Computed values

Cs2NaNpCl6 (space group #87)
functional: r2SCAN+rVV10 shifted to the HSE06 gap
zero-frequency electronic refractive index: 1.65
optical permittivity ε_opt: 2.73
refractive index at 589 nm: 1.67
double refraction at long wavelengths: 0.020
Δn(589 nm): 0.025
Abbe number: 45

NH3 (space group P213)
functional: r2SCAN+rVV10 shifted to the HSE06 gap
zero-frequency electronic refractive index: 1.50
optical permittivity ε_opt: 2.24
refractive index at 589 nm: 1.51
Abbe number: 62
E_onset (direct absorption, α = 1/μm): 6.61 eV
computed energy difference ΔE (absorption onset minus band gap): 0.36 eV
measured: NH3 (P213): refractive index = 1.438 (film, at 670 nm, 95 K, two-angle laser interferometry)

NHS7 (space group #62)
functional: r2SCAN+rVV10 shifted to the HSE06 gap
zero-frequency electronic refractive index: 2.17
optical permittivity ε_opt: 4.73
refractive index at 589 nm: 2.27
double refraction at long wavelengths: 0.377
Δn(589 nm): 0.438
Abbe number: 17

Ni(NH3)2Br2 (space group #12)
functional: r2SCAN+U+rVV10 shifted to the HSE06 gap
zero-frequency electronic refractive index: 1.81
optical permittivity ε_opt: 3.27
refractive index at 589 nm: 1.85
double refraction at long wavelengths: 0.118
Δn(589 nm): 0.136
Abbe number: 29

Tl3Sc2USe6 (space group #12)
functional: r2SCAN+rVV10 shifted to the HSE06 gap
zero-frequency electronic refractive index: 3.01
optical permittivity ε_opt: 9.07
refractive index at 589 nm: 2.50
double refraction at long wavelengths: 0.101
Δn(589 nm): 0.628
E_onset (direct absorption, α = 1/μm): 1.36 eV

TlSrMnCl6 (space group P-3)
functional: r2SCAN+U+rVV10 shifted to the HSE06 gap
zero-frequency electronic refractive index: 1.97
optical permittivity ε_opt: 3.86
refractive index at 589 nm: 1.79
double refraction at long wavelengths: 0.002
Δn(589 nm): 0.267
E_onset (direct absorption, α = 1/μm): 1.75 eV

Ag3BrCl4 (space group #9)
functional: r2SCAN+rVV10 shifted to the HSE06 gap
zero-frequency electronic refractive index: 4.78
optical permittivity ε_opt: 22.9
refractive index at 589 nm: 1.43
double refraction at long wavelengths: 2.726
Δn(589 nm): 0.312
E_onset (direct absorption, α = 1/μm): 0.50 eV

Rb2OsCl6 (space group #139)
functional: r2SCAN+rVV10 shifted to the HSE06 gap
zero-frequency electronic refractive index: 1.91
optical permittivity ε_opt: 3.66
refractive index at 589 nm: 2.03
double refraction at long wavelengths: 0.079
Δn(589 nm): 0.145
E_onset (direct absorption, α = 1/μm): 2.81 eV